Compound  Symmetry  Method  Band gap by r2SCANh [eV]  Excess of the least direct gap over the band gap by r2SCANh [eV]  expt.
Li5Cr3O8  #1  r²SCANh  1.27  0.06  -
MnB2O4  #4  r²SCANh  4.66  0.00  -
manganese ferrite  #74  r²SCANh  0.75  1.09  MnFe2O4 (Fd-3m): optical gap = 1.5 eV (nanostructure, 6 nm, diffuse reflectance)
iron phosphate  #20  r²SCANh  3.80  0.01  -